DFT results

MoTe2, sheet, biaxially strained in plane by +1.5% / r²SCAN / computed band gap 0.0 eV
hexagonal GaAs [P6_3mc], same cell size and shape as GaP / HSE / computed band gap 1.8 eV [experiment: unstrained GaAs (phase not stated): band gap = 1.42 eV (298 K, direct, intrinsic)]
orthorhombic CaPbSn2O6 [Amm2] / LAK / computed band gap 2.2 eV
trigonal PbZrN2 [P3m1] / GGA-PBE / computed band gap 0.9 eV
cubic Mg3ZnO4 [Pm-3m] / HSE / computed band gap 4.2 eV
monoclinic GeSiN2O [Cc], [010] axis strained uniaxially by +1% / HSE06@PBE / computed band gap 5.4 eV
tetragonal Li3BiTe4 [I-42m] / HSE06@PBE (remark: doubtful: the step to a band edge, which was taken from another method's bands, may not hold here) / computed band gap 0.6 eV
rhombohedral SiGe [R3m], +1.6% (0001) biaxial strain / GGA-PBEsol (remark: doubtful: the gap is so narrow that the bands may be crossed or inverted) / computed band gap 0.1 eV [experiment: Si0.5Ge0.5 (alloy, amorphous): optical gap = 1.45 eV (film, hydrogenated a-Si,Ge:H, about 50 at.% Ge, glow discharge, Tauc plot)]
trigonal AlB3N2P2 [P3m1] / GGA-PBE / computed band gap 1.0 eV
cubic Nb3Ir [Pm-3n], +2.4% (001) biaxial strain / PBE+SOC / computed band gap 0.0 eV [experiment: unstrained Nb3Ir (Pm-3n): band gap = 0 eV (a metal, no gap)]
tetragonal Sr2RuSnO6 [I4/m], [110] axis strained uniaxially by +1.5% / GGA-PBEsol / computed band gap 0.0 eV
rhombohedral KLiBi2O6 [R3] / PBEsol+D3(BJ) / computed band gap 0.3 eV